First-principles data

Pt4Au3Ag2Sn3 in P-3m1 (at a pressure of 3 GPa) was studied in optB88-vdW, where its density of states within about 0.4 eV of the Fermi energy equals 0.392 states/eV per atom.
TaMoCo4 in P-6m2 was studied in DFT (PBEsol), where its density of states within about 0.4 eV of the Fermi energy equals 1.507 states/eV per atom.
Within DFT (PBEsol), Co3NiSi8 in Pmmm (uniaxial strain ε = +4.5% along [100]) is found to have a density of states within about 0.4 eV of the Fermi energy of 0.291 states/eV per atom.
MnFeNi2 in Imm2 (+1% biaxial (100) strain at constant perpendicular cell length) was studied in DFT (PBEsol), where its density of states within about 0.4 eV of the Fermi energy equals 1.376 states/eV per atom, its maximum atom-resolved spin moment equals 2.410 μ_B, its energy relative to the unstrained structure equals 2.529 meV per atom and its half-trace of the in-plane stress tensor (compression negative) equals 3.619 GPa.
TaNb2WC2 in P3m1 (P3m1-ordered, unlike-pair fraction 30%) was studied in DFT (PBE), where its density of states within about 0.4 eV of the Fermi energy equals 0.392 states/eV per atom and its total energy minus that of the P3m1 configuration in which 40% of pairs are unlike equals 1.983 meV per atom.
Within DFT (PBEsol), HfTaMoC3 in P-3m1 (-1.5% uniaxial strain along [11-20]) is found to have a density of states within about 0.4 eV of the Fermi energy of 0.342 states/eV per atom, an energy relative to the unstrained structure of 4.054 meV per atom and a uniaxial stress σ (positive in tension) of -7.286 GPa.
C14 ZrMn2 in P63/mmc was studied in DFT (PBEsol), where its density of states within about 0.4 eV of the Fermi energy equals 1.287 states/eV per atom and its spin polarization near EF equals 12.95 %.
HfZr2N3 in P-6m2 was studied in WC, where its density of states within about 0.4 eV of the Fermi energy equals 0.256 states/eV per atom.
Within DFT (PBE), Hf2ZrTaSe8 in P2/m (remark: doubtful) is found to have a density of states within about 0.4 eV of the Fermi energy of 0.266 states/eV per atom.
IrAgCuAl9 in P4mm (+2.25% biaxial (001) strain at constant perpendicular cell length) was studied in DFT (PBE), where its density of states within about 0.4 eV of the Fermi energy equals 0.355 states/eV per atom and its half-trace of the in-plane stress tensor (compression negative) equals 4.718 GPa.
Within PBEsol+U, spinel Mg2VO4 (ferromagnetic) (remark: doubtful: the average over energy may be far from the value at the Fermi level itself, and can even change the other way) is found to have a density of states within about 0.4 eV of the Fermi energy of 0.341 states/eV per atom.
Within DFT-LDA, ordered TiSe1.5Te0.5 in P-3m1 is found to have a density of states within about 0.4 eV of the Fermi energy of 0.417 states/eV per atom.
Within DFT (r2SCAN), Hg3Cd3STe5 in Pmmm (at a pressure of 1.5 GPa) is found to have a density of states within about 0.4 eV of the Fermi energy of 0.306 states/eV per atom.
Within DFT (r2SCAN), chromium ferrite (Fe2CrO4) in C2/c (at the lattice parameters of Mn2CrO4) is found to have a density of states within about 0.4 eV of the Fermi energy of 0.528 states/eV per atom, a spin polarization near EF of -16.24 % and a maximum atom-resolved spin moment of 3.866 μ_B.
Within DFT (r2SCAN), VSi5C6 in P-4m2 (uniaxial strain ε = +0.75% along [001]) is found to have a density of states within about 0.4 eV of the Fermi energy of 0.196 states/eV per atom.
Within DFT (PBEsol), ordered Si1.5Ge0.5C in P3m1 is found to have a density of states within about 0.4 eV of the Fermi energy of 0.224 states/eV per atom.
Ta9Co2S6 in P-62m (+1.5% biaxial (0001) strain at constant perpendicular cell length) was studied in RPBE, where its density of states within about 0.4 eV of the Fermi energy equals 0.512 states/eV per atom.
A 2D slab of NaF2 was studied in DFT (r2SCAN), where its density of states within about 0.4 eV of the Fermi energy equals 0.207 states/eV per atom.
TiNbN2 in C2/m (uniaxial strain ε = -0.8% along [100]) was studied in DFT-LDA, where its density of states within about 0.4 eV of the Fermi energy equals 0.419 states/eV per atom, its energy relative to the unstrained structure equals 0.856 meV per atom and its uniaxial stress σ (positive in tension) equals -3.333 GPa.
WMo2VS8 in P3m1 (+3% biaxial strain in the (0001) plane, other dimensions held) was studied in PBE+D3(BJ), where its density of states within about 0.4 eV of the Fermi energy equals 0.153 states/eV per atom, its spin polarization near EF equals -28.44 %, its maximum atom-resolved spin moment equals 0.765 μ_B, its energy relative to the unstrained structure equals 24.89 meV per atom and its half-trace of the in-plane stress tensor (compression negative) equals 7.482 GPa.
W2MoVS8 in Pmm2 (-1% biaxial strain in the (010) plane) was studied in PBE+D3(BJ), where its density of states within about 0.4 eV of the Fermi energy equals 0.240 states/eV per atom, its energy relative to the unstrained structure equals 3.216 meV per atom and its half-trace of the in-plane stress tensor (compression negative) equals -2.897 GPa.
PtNi5 in Cmmm (spin polarisation off) was studied in DFT (PBEsol) (remark: doubtful: the average over energy may be far from the value at the Fermi level itself, and can even change the other way), where its density of states within about 0.4 eV of the Fermi energy equals 2.057 states/eV per atom.
Within DFT (PBE), WMo5N6 in P-3m1 (shear strain of +6.75% between the [0001] and [11-20] directions) is found to have a density of states within about 0.4 eV of the Fermi energy of 0.496 states/eV per atom, an energy relative to the unstrained structure of 38.08 meV per atom and a shear stress of 17.79 GPa.
W3NbS8 in P-6m2 was studied in DFT (PBE), where its density of states within about 0.4 eV of the Fermi energy equals 0.186 states/eV per atom.
Within r²SCAN+D3(BJ), AuCuSn2 in P3m1 ((0001) in-plane biaxial strain of -2.4%) is found to have a density of states within about 0.4 eV of the Fermi energy of 0.314 states/eV per atom.
ZrSi5C3Ge3 in P3m1 was studied in optB88-vdW, where its density of states within about 0.4 eV of the Fermi energy equals 0.301 states/eV per atom.
Fe3Co2Ni7 in P-4m2 was studied in DFT (PBEsol), where its density of states within about 0.4 eV of the Fermi energy equals 0.811 states/eV per atom, its spin polarization near EF equals -51.17 % and its maximum atom-resolved spin moment equals 2.759 μ_B.
Within revTPSS, ordered Pd2Ge0.5Si0.5 in Pmmn (at a pressure of 2 GPa) is found to have a density of states within about 0.4 eV of the Fermi energy of 0.442 states/eV per atom.
V3S4 in C2/m (spins alternating (010) planes) was studied in r²SCAN+rVV10, where its density of states within about 0.4 eV of the Fermi energy equals 0.313 states/eV per atom and its maximum atom-resolved spin moment equals 1.835 μ_B.
Within DFT (r2SCAN), trinickel boride (Ni3B) in Pnma (at a pressure of 6 GPa) is found to have a density of states within about 0.4 eV of the Fermi energy of 0.809 states/eV per atom.
NbWMo2S8 in Imm2 ((010) in-plane biaxial strain of +3%) was studied in PBE+D3(BJ) (remark: doubtful), where its density of states within about 0.4 eV of the Fermi energy equals 0.223 states/eV per atom.
Within LDA (VWN), ScMn6Sn6 in P6/mmm (AFM, alternating (0001) planes) is found to have a density of states within about 0.4 eV of the Fermi energy of 0.820 states/eV per atom and a maximum atom-resolved spin moment of 2.138 μ_B. Experiment gives ScMn6Sn6 (P6/mmm) an ordered moment of 2.19 μB (for Mn, 2 K, neutron diffraction).